First-principles data

AgF2 (P21/c), under biaxial strain of +1% in the (001) plane by HSE06 => volume 15.7 Å³/atom; vs measured: unstrained AgF2 (Pbca): volume = 13.80 Å³/atom (diffraction)
SrCd3O4 (Pm-3m) by r²SCAN => calculated band gap 0.25 eV
Mg3Y6Cu2Ni (Cmmm) by r²SCAN => longest distance from Ni to its first shell of neighbours 2.949 Å
SrPdAg4 (F-43m) by PBEsol (remark: without LO-TO splitting) => highest zone-center phonon frequency 246 cm-1
Ag2HgSiSTe3 (Cm) by r²SCAN => lowest optical phonon at the zone centre (negative if imaginary) 22.71 cm⁻¹
In3Al2As5 (Imm2) by HSE06 => calculated smallest direct gap 1.253 eV
AgCOBr (Pmn21) by HSE06+D3 => volume 23.5 Å³/atom
Ca3Sn (Pm-3m) by HSE06 => calculated band gap 0.00 eV
Zr2Ti2SnSb (I4mm), lattice parameters set to Zr2Ti2BiSb values by r²SCAN => mean distance to the nearest neighbour 2.884 Å, mean distance from the Sn site to its 9 nearest neighbours 2.918 Å
Al2STe2 (Imm2) by PBEsol => bulk modulus 25 GPa
ZnHfO3 (R3c) by PBEsol => elastic constant C33 247.9 GPa, elastic constant C44 76.48 GPa, highest zone-centre vibration of the computed cell 745.0 cm⁻¹, Poisson's ratio (Hill average) 0.314, longitudinal speed of sound in a polycrystal 5.780 km/s, transverse speed of sound in a polycrystal 3.013 km/s
CoSi (P63/mmc) by MS-B86bl (remark: doubtful: it includes the strain energy of another functional's geometry) => energy relative to the P213 structure 291.1 meV/atom
Bi2Sn2O7 (C2/m), under 12 GPa pressure by r2SCAN+D3(BJ) (remark: without LO-TO splitting) => highest zone-center phonon frequency 722 cm-1
Ag2In (Immm) by optPBE-vdW => volume 20.1 Å³/atom
Zr3Mo (Immm) by HSE06 => volume 21.1 Å³/atom
Sc2CS (R3m) by PBEsol => bulk modulus 132 GPa
SrAuSb (P-6m2), -0.8% uniaxial strain along [11-20] by r²SCAN => lattice constant c 13.31 Å, density 7.962 g/cm³, mean distance to the nearest neighbour 2.962 Å, shortest distance from Au to its first shell of neighbours 2.710 Å, longest distance from Au to its first shell of neighbours 2.718 Å, mean transverse strain 0.249 %
zinc-blende SiGe, ε_[110] = +0.75%, uniaxial by SevenNet-l3i5 (machine-learned potential) => volume 21.9 Å³/atom
CuCd2InS4 (I-42m) by HISS => bulk modulus 67 GPa
TiSi3C4 (P3m1) by HSE06 => calculated smallest direct gap 2.160 eV
rutile IrO2, ε_[100] = -1%, uniaxial by HSE06 => calculated band gap 0.00 eV; vs measured: unstrained IrO2 (rutile, P42/mnm): band gap = 0 eV (metallic, no gap)
CaMg3 (Fm-3m) by HSE06 => density of states within about 0.2 eV of the Fermi level 0.449 states/eV per atom, mean Fermi velocity 7.965 10⁵ m/s
ReWCr10 (C2/m) by PET-OMat-S (machine-learned potential) => formation energy 0.03 eV/atom
SnHgSeTe (P-6m2) by r2SCAN+rVV10 => formation energy -0.08 eV/atom
spinel CdIn2O4 (Fd-3m), +1% uniaxial strain along [001] by r2SCAN+D4 => volume 13.8 Å³/atom; vs measured: unstrained CdIn2O4 (Fd-3m): volume = 13.75 Å³/atom (diffraction)
YZn2Ge (P4/mmm), under biaxial strain of +2.4% in the (001) plane by HSE06 => volume 19.6 Å³/atom
Ga2Al2N3As (P3m1) by PBEsol => lowest optical phonon at the zone centre (negative if imaginary) 46.94 cm⁻¹
Y2PdCuAl4 (Amm2) by r2SCAN+SOC => density of states within about 0.2 eV of the Fermi level 0.265 states/eV per atom
RbScPH (P63mc) by PET-OMAD-S+D3(BJ) (machine-learned potential) => elastic constant C44 18.67 GPa, Poisson's ratio (Hill average) 0.330, longitudinal speed of sound in a polycrystal 4.275 km/s, transverse speed of sound in a polycrystal 2.152 km/s, elastic Debye temperature 249.0 K
Sc3ZnAl2 (P4/mmm), +3% biaxial strain in the (110) plane by SCAN+rVV10 => calculated band gap 0.00 eV
Cu3Au-type Mn3Pt, ε_[110] = +1.2%, uniaxial by PET-OMat-S (machine-learned potential) => volume 13.1 Å³/atom; vs measured: unstrained Mn3Pt (Pm-3m): volume = 14.08 Å³/atom (diffraction)
FrOsF6 (R-3m) by PBEsol (remark: doubtful: two programs disagree under PBEsol) => mean electron effective mass 5.31 m_e